First-principles data

C1 Ge4 Si11 (Cm), neutral antisite C on the Si sublattice (CSi) (site 11 of 11), supercell size: 32 atoms; HISS; DOS near EF (about ±0.4 eV): 0.009 states/eV per atom
Y4SnC2Bi (P-6m2), neutral Y vacancy (site 2 of 2), 32-atom cell; hybrid DFT (HSE06) (remark: doubtful); DOS near EF (about ±0.4 eV): 0.315 states/eV per atom
Au3 Rh2 Zn4(112̄0) (P3̄m1), thickness t = 8.6 Å; hybrid DFT (HSE06) (remark: doubtful: it includes the strain energy of another functional's geometry); surface energy γ: 1.30 J/m2
Sc2 Ti1 Zn3(110) (P4/mmm), thickness t = 13.7 Å; DFT (PBEsol); work function: 3.98 eV
GdAlO3 perovskite (Pnma); DD-PBE0; computed maximum bandgap in the neighbourhood of the Fermi energy: 7.243 eV; computed highest occupied to lowest unoccupied eigenvalue gap: 7.243 eV; largest atomic spin magnetic moment: 6.929 μ_B; vs expt.: optical gap 7.08 eV (host exciton energy), ordered moment 6.1 μB (for Gd, below 0.83 of the Néel temperature, neutron diffraction)
SrLaIr2Ge4 (Amm2); DFT (PBEsol); lowest q = 0 optical phonon frequency ν_opt (minus sign if imaginary): 48.63 1/cm
Co9 Ta2 W1(0001) (P3̄m1), thickness t = 12.4 Å; DFT (PBEsol); DOS near EF (about ±0.2 eV): 1.258 states/eV per atom
Ga2 Hg1 S2 Se2 (C2), As on the Se site (AsSe), 10% As-doped; DFT (LDA); net magnetic moment of the simulation cell (spin only): 1 μ_B; largest atomic spin magnetic moment: 0.581 μ_B
Au8 Ga2 Sc1(100) (P1̄), thickness t = 9.9 Å; DFT (r2SCAN); computed Eg: 0.00 eV
Co1 Pd1 Pt4(110) (P4/mmm), thickness t = 7.7 Å; v2-sregTM; magnetization M: 0.51 Bohr magnetons per atom
B1 potassium bromide(001), thickness t = 13.1 Å; hybrid DFT (HSE06); mean NN distance: 3.313 Å; film thickness (nucleus to nucleus): 10.04 Å; closest atom–atom distance: 3.292 Å
L12 TaCo3 (Pm-3m), (311) surface, 5.4 Å film; EAM (force field); surface energy γ: 2.42 J/m2